r²SCAN predicts that TiAl12(4-3-11) (R-3) (remark: on (4−3−11), next to Al and Ti, at a higher saddle than the lowest, with the bond at 1.24 Å) has an E_TS(N2 dissociation, r²SCAN) of 0.30 eV.
r2SCAN+U predicts that potassium nickel(IV) periodate (KNiIO6) (P312) has a shear elastic modulus of 33 GPa and a Young's modulus (Y) of 85 GPa.
r2SCANh predicts that LiBa24N8F23 (Cm) has a net magnetization of 0.00 Bohr magnetons per atom.
r²SCAN gives Y2Ni4Al3 (Cmce) a net magnetization of 0.00 Bohr magnetons per atom.
r²SCAN predicts that La3AsN (Pnma) (remark: the magnetic order is undecided) has a net magnetization of 0.21 Bohr magnetons per atom.
r²SCAN predicts that PtGa(001) (Pnma) has a workfunction of 4.35 eV.
r2SCAN+rVV10 predicts that cobalt arsenide sulfide (CoAsS) (P2_13) has a formation energy of -0.51 eV atom⁻¹.
r²SCAN gives Sc4Bi2O (I4/mmm) a shear elastic modulus of 40 GPa and a Young's modulus (Y) of 102 GPa.
HSE06+D3 gives 10H-carborundum (P3m1) a formation energy of -0.35 eV atom⁻¹. Experiment gives SiC (cubic, beta, F-43m) a formation enthalpy of -65.3 kJ/mol (298.15 K).
r2SCAN+U predicts that Ba4Mn4CrO3(PO4)(P2O7)3 (P1) has a formation energy of -2.73 eV atom⁻¹.
r2SCAN+U gives vanadium(IV) oxide (VO2) (Imma) an atomic volume of 11.0 A^3/atom. Experimentally, VO2 (P21/c) has a volume of 9.84 Å³/atom (diffraction).
the study of doping limits (r2SCAN+rVV10, against HSE06's band edges) gives Mg12AsTe10Br (P-42m) an E_pin(p-type) − E_VBM of 1.42 eV, an E_C − E_F at the n-type doping limit of 0.98 eV and a lower of the n-type and p-type doping limits of 0.98 eV.
r²SCAN gives the (112) facet of yttrium monoaluminate (YAlO3) (Pnma) a valence band maximum below the vacuum level of 6.65 eV.
r²SCAN predicts that the (010) surface of Mn2Os3Si (Cmcm) has an oxygen adsorption energy calculated with the r²SCAN functional of -0.40 eV, a nitrogen adsorption energy calculated with the r²SCAN functional of -1.07 eV and a nitrogen adsorption energy minus oxygen adsorption energy with the r2SCAN meta-GGA functional of -0.67 eV.
the study of a defect in HSE06 (with r2SCAN+rVV10's lattice and size correction) predicts that interstitial H (H_i) in B5C6N5 (Cm) has a HSE06 donor ionization energy of 0.61 eV, a defect acceptor charge transition level (CTL) relative to E_V from the HSE06 hybrid functional of 1.21 eV, a deepest defect level from the nearest band edge (HSE06) of 0.61 eV and an E_f(H_i⁺, E_F = E_VBM) from HSE06 referenced to H2(g) of 1.28 eV.
r²SCAN gives the (103) surface of Cr4ReB3 (I4/mcm) a workfunction of 4.51 eV.
r²SCAN predicts that Ru2Si(013) (Pnma) has a workfunction of 4.82 eV.
r²SCAN gives K17Na12 (I-43m) a density ρ of 0.92 g cm⁻³, an energy above the lowest-energy combination of other phases of 15 meV/atom, a crystal binding energy relative to isolated atoms of 0.93 eV atom⁻¹ and a density of states at the Fermi level of 0.61 per eV per atom.
r2SCAN+rVV10 gives ordered GaSe0.25S0.75 (P6_3/mmc) a calculated smallest direct band-gap energy E_g,dir of 1.72 eV.
r²SCAN gives chromium(IV) oxide (CrO2) (Pa-3) a net magnetization of 0.67 Bohr magnetons per atom. As measured, CrO2 (rutile, P42/mnm) has a saturation moment per atom of 0.67 μB (0 K).
r²SCAN predicts that Li23Zr12N23 (P1) has an atomic volume of 10.5 A^3/atom.
r²SCAN gives Ca7MoO7 (P4/nmm) a maximum local magnetic moment of 0.59 Bohr magnetons, a saturation magnetisation μ_0M_s of 0.00 T and a magnetic energy difference ΔE = E_other − E_FM (lowest-energy other order) of -20 meV per magnetic atom.
r²SCAN predicts that LiTa2N3 (P3_112) has a weighted surface energy of the Wulff shape of 1.30 J m⁻², a proportion of the equilibrium particle surface occupied by the dominant facet type of 100 %, a flatness of the equilibrium crystal habit of 1.01, an elongation of the equilibrium crystal shape of 1, a Wulff shape sphericity Ψ of 0.81 and a formation energy of a 5 nm nanoparticle of -1.187 eV atom⁻¹.
r²SCAN predicts that Fe2TaGe (Fm-3m) has a maximum local magnetic moment of 1.60 Bohr magnetons, a saturation magnetisation μ_0M_s of 0.00 T, an abs(P(E_F)) of 0.00 % and a magnetic energy difference ΔE = E_other − E_FM (lowest-energy other order) of -143 meV per magnetic atom.
r²SCAN predicts that Ag2Ge2O7 (C2/c) has a net magnetization of 0.00 Bohr magnetons per atom.
r²SCAN gives delafossite copper indium oxide an ε_elec from r2SCAN of 4.99.
r²SCAN predicts that TaCoNi2 (I4/mmm) has a calculated band gap of 0.00 eV.
r²SCAN predicts that RbTbS2 (R-3m) (remark: 4f moments left out) has a net magnetization of 0.00 Bohr magnetons per atom.
r²SCAN gives V6TcRh(116) (I4/mmm) a workfunction of 4.35 eV.
r²SCAN gives GdBiV5O14(AsO4) (C2) a density ρ of 4.16 g cm⁻³, an energy above the lowest-energy combination of other phases of 58 meV/atom and a crystal binding energy relative to isolated atoms of 5.57 eV atom⁻¹.
r²SCAN gives KCo3Al6P2 (P4mm) (non-spin-polarized) a formation energy of -0.52 eV atom⁻¹.
HSEsol predicts that (NH4)3RbSn4Cl8F4 (P1) has a calculated band gap of 3.78 eV.